Benchmark for LaCo9Si4 (I4/mcm)

Lattice constant c: calculated: PBE 11.51 Å | experiment: 11.566 Å (tetragonal LaFe9Si4-type, single crystal, 300 K, single-crystal X-ray diffraction)
Lattice constant a: calculated: PBE 7.758 Å | experiment: 7.833 Å (tetragonal LaFe9Si4-type, single crystal, 300 K, single-crystal X-ray diffraction)
Band gap: calculated: PBEsol 0.00 eV; r2SCAN 0.00 eV | experiment: 0 eV (a metal, no gap)